In the lab, Bi2TeSe2 (alloy, R-3m) shows a band gap of 0.25 eV (ARPES at 10-80 K). Within DD-r²SCANH, Bi₂TeSe₂ (C2/m) is found to have a calculated band gap of 0.8 eV.
YIn₂AlN₄ (Pm) was studied in DFT (PBEsol), where its hole mass (harmonic mean over directions) equals 1.521 m_e, its shear modulus (Hill average) equals 49.54 GPa, its Young's modulus (Hill average) equals 133.0 GPa, its Poisson's ratio (Hill average) equals 0.342 and its longitudinal speed of sound in a polycrystal equals 6.006 km/s.
BeHg₃TeS₃ (R3m) was studied in r2SCAN meta-GGA, where its volume equals 25 Å³ per atom.
Within r2SCAN meta-GGA, Hg₃Zn₅S₅Se₃ (P3m1) (+2.4% biaxial strain in the (0001) plane) is found to have a calculated smallest direct gap of 0.331 eV.
Within HSE06 hybrid DFT, WCuAl₂ (I4/mmm) is found to have a bulk modulus of 165 GPa.
Cd₄SO₃ (P-43m) was studied in PET-OMat-S (machine-learned potential), where its mean lattice thermal conductivity at 300 K equals 6.659 W/(m K) and its mean lattice thermal conductivity at 300 K with a single isotope of each element equals 6.801 W/(m K).
Within PET-MAD-S 1.6 (machine-learned potential), VTa₂N₃ (R32) is found to have a volume of 10 Å³ per atom.
ordered Cs₀.₂₅K₀.₇₅H (I4/mmm) (at 1.5 GPa) was studied in HSE06 hybrid DFT, where its calculated band gap equals 3.4 eV.
Within PET-OMat-S (machine-learned potential), MnFe₂Pt₃ (P2/m) (remark: not the ground state; without LO-TO splitting) is found to have a highest zone-center phonon frequency of 237 cm⁻¹.
Within HSE06 hybrid DFT, La₂AsTe (P4/mmm) is found to have a bulk modulus of 66 GPa.
Within r²SCAN-L, YGaCO (R-3m) is found to have a calculated smallest direct gap of 1.940 eV.
HfIr3 (Pm-3m) was studied in AM05, where its density of states within about 0.4 eV of the Fermi level equals 0.747 states/eV per atom.
Within DFT (PBEsol), CsSbS₂ (R-3m) is found to have a mean electron effective mass of 0.23 electron masses.
Within GW (G0W0@r²SCAN), AuAlSe₂ (P4₂/m) is found to have a calculated smallest direct gap of 4.530 eV.
rock-salt barium telluride (Fm-3m) was studied in DFT-LDA, where its shear modulus (Hill average) equals 19.02 GPa, its Young's modulus (Hill average) equals 48.33 GPa, its elastic constant C11 equals 87.54 GPa, its elastic constant C12 equals 8.87 GPa, its elastic constant C44 equals 11.14 GPa and its highest zone-centre vibration of the computed cell equals 109.2 cm⁻¹.
As measured, InN (F-43m) has a highest zone-centre phonon of 457 cm⁻¹ (film, Raman scattering). Within GFN1-xTB (tight binding), rock-salt indium nitride (+3% uniaxial strain along [110]) (remark: without LO-TO splitting) is found to have a highest zone-center phonon frequency of 265 cm⁻¹.